Calculated properties

Q: What does MACE-MPA-0 (machine-learned potential) give for RuIn₂ [Fddd, No. 70]?
A: The bulk modulus is 112 GPa.

Task: estimate the PBE result for TaWMo [Fmm2, No. 42].
Answer: computed band gap 0.0 eV

Q: What does r2SCAN give for ZrTa [Cmmm]?
A: The density of states within about 0.2 eV of the Fermi level is 1.552 states/eV per atom, the mean Fermi velocity is 4.325 10⁵ m/s and the energy relative to the P-3m1 structure is -93.12 meV/atom.

Q: What does PBEsol give for HfTaTi₂Si₄ [Pmm2, No. 25] (under 3 GPa)?
A: The density of states within about 0.2 eV of the Fermi level is 0.583 states/eV per atom.

Task: estimate the rigid-ion Morse (force field) result for rutile-type silicon dioxide.
Answer: elastic constant C44 129.3 GPa, Poisson's ratio (Hill average) 0.291, longitudinal speed of sound in a polycrystal 11.09 km/s, transverse speed of sound in a polycrystal 6.024 km/s and elastic Debye temperature 986.2 K
In the lab, SiO2 (P42/mnm) shows a C44 of 258 GPa (stishovite, Brillouin scattering), a Poisson's ratio of 0.217 (stishovite), a longitudinal speed of sound of 11.92 km/s (stishovite, 300 K), a transverse speed of sound of 7.36 km/s (stishovite, 298 K, isotropic average from elastic moduli) and a Debye temperature of 1217 K (stishovite, from elastic constants, from room-temperature mean sound velocity).

Q: What does r2SCAN give for PbTe [Cmcm]?
A: The computed band gap is 0.9 eV.
Measurements on PbTe (phase not stated) find a band gap of 0.31 eV (300 K, at L point).

Q: What does MACE-MPA-0 (machine-learned potential) give for scheelite-type potassium pertechnetate (under 6 GPa)?
A: The volume is 15 Å³/atom.
Experiment gives KTcO4 (I41/a) at ambient pressure a volume of 16.99 Å³/atom (diffraction).

Task: estimate the PBE result for BaNi2PAs [P4mm] (+0.8% uniaxial strain along [110]).
Answer: computed band gap 0.0 eV

Task: estimate the HSE06@PBE result for Pb₄SSeTe₂ [Pm, No. 6].
Answer: computed smallest direct gap 0.840 eV

Q: What does rev-vdW-DF2 give for α-mercurous molybdate?
A: The energy of formation is -1.4 eV/atom.

Q: What does PBEsol give for SnGeSi [Pmm2, No. 25] (+1.5% [001] uniaxial strain)?
A: The computed band gap is 0.0 eV.

Q: What does r2SCAN+SOC give for CaZrCSe [P3m1]?
A: The energy of formation is -0.7 eV/atom.

Q: What does LAK give for In₄AlBP₆ [P3m1, No. 156] (remark: doubtful: it includes the strain energy of another functional's geometry)?
A: The energy of formation is -0.2 eV/atom.

Q: What does PBE+D3 give for B2 LiHg?
A: The elastic constant C44 is 28.14 GPa, the Poisson's ratio (Hill average) is 0.264, the longitudinal speed of sound in a polycrystal is 2.445 km/s, the transverse speed of sound in a polycrystal is 1.384 km/s and the elastic Debye temperature is 176.9 K.

Q: What does SevenNet-0 (machine-learned potential) give for Fe₂Co₂PtNi [P4mm, No. 99]?
A: The elastic constant C11 is 162.0 GPa, the elastic constant C12 is 173.9 GPa, the elastic constant C13 is 168.2 GPa, the elastic constant C33 is 203.2 GPa and the elastic constant C44 is 87.47 GPa.

Task: estimate the PBE result for Rb3PBr6 [Fm-3m].
Answer: volume 40 Å³/atom

Task: estimate the Buckingham (force field) result for anatase titania (under uniaxial strain of +2% in the [110] direction, other dimensions fixed) (remark: without LO-TO splitting).
Answer: top optical phonon 785 cm-1
In experiments on unstrained TiO2 (anatase, I41/amd), the highest zone-centre phonon is 639 cm⁻¹ (powder, Raman).

Q: What does PBEsol give for ordered Sn₀.₅Ge₀.₅O₂ [P-42₁m, No. 113] (shear strain of +3.38% between the [100] and [001] directions)?
A: The mean distance to the nearest neighbour is 1.924 Å, the shortest distance from Ge to its first shell of neighbours is 1.888 Å and the longest distance from Ge to its first shell of neighbours is 1.951 Å.

Task: estimate the PBEsol result for Zr3Nb2O10 [C2/m] (-1.6% uniaxial strain along [100]).
Answer: lattice constant a 11.59 Å, lattice constant b 3.583 Å, lattice constant c 8.697 Å, density 6.530 g/cm³, mean distance to the nearest neighbour 2.143 Å and shortest distance from O to its first shell of neighbours 2.117 Å

Q: What does PBEsol give for Mo₃Ti₄N₇ [C2/m, No. 12]?
A: The volume is 10 Å³/atom.

Q: What does PET-MAD-S 1.6 (machine-learned potential) give for GeBi₂Se₂Te₂ [I-4m2, No. 119] (remark: without LO-TO splitting)?
A: The top optical phonon is 135 cm-1.

Q: What does PBE give for ScInAl2O6 [R3] (-3% biaxial strain in the (0001) plane, other dimensions held)?
A: The mean electron mass is 0.46 m_e.

Q: What does r2SCAN give for hexagonal tungstic oxide [P6/mmm, No. 191]?
A: The volume is 15 Å³/atom.
Experimentally, it has a volume of 14.99 Å³/atom (diffraction).

Task: estimate the MACE-MPA-0 (machine-learned potential) result for ZnHfO3 [R3c] (remark: doubtful).
Answer: lowest optical phonon at the zone centre (negative if imaginary) 42.52 cm⁻¹

Task: estimate the PBE result for Zr₃Sn₃N₈ [Imm2, No. 44].
Answer: density 6.388 g/cm³, mean distance to the nearest neighbour 2.133 Å, lattice constant a 6.444 Å, lattice constant b 6.491 Å, lattice constant c 9.221 Å and mean distance from the Sn site to its first shell of neighbours 2.185 Å

Q: What does PBE give for VWC [Pmn2₁, No. 31]?
A: The density of states within about 0.2 eV of the Fermi level is 0.537 states/eV per atom.

Task: estimate the PET-OMat-S (machine-learned potential) result for Hf₂Ta₃N₅ [R-3m, No. 166].
Answer: bulk modulus 287 GPa

Q: What does PBEsol give for Cs₄Fe₂S₅ [Cm, No. 8] (remark: not the ground state)?
A: The net moment is 0.7 μB/atom.

Q: What does PBEsol give for monoclinic cobalt monogermanide [C2/m, No. 12]?
A: The volume is 13 Å³/atom.

Task: estimate the PBEsol+U result for manganese metagermanate (MnGeO₃) [R3c, No. 161] (under 5 GPa) (remark: not the ground state).
Answer: volume 10 Å³/atom
Experiment gives MnGeO3 (Pbca) at ambient pressure a volume of 12.20 Å³/atom (diffraction).

Q: What does HSE06@PBE give for Ag₂TaNbO₆ [R3, No. 146] (biaxial ε∥ = +4.5%, (0001) plane)?
A: The computed smallest direct gap is 3.513 eV.

Q: What does PBEsol give for CuPt-ordered Ga2AsSb [R3m]?
A: The lattice constant a is 4.167 Å, the lattice constant c is 20.44 Å, the density is 5.447 g/cm³, the mean distance to the nearest neighbour is 2.503 Å, the shortest distance from Sb to its first shell of neighbours is 2.591 Å and the longest distance from Sb to its first shell of neighbours is 2.647 Å.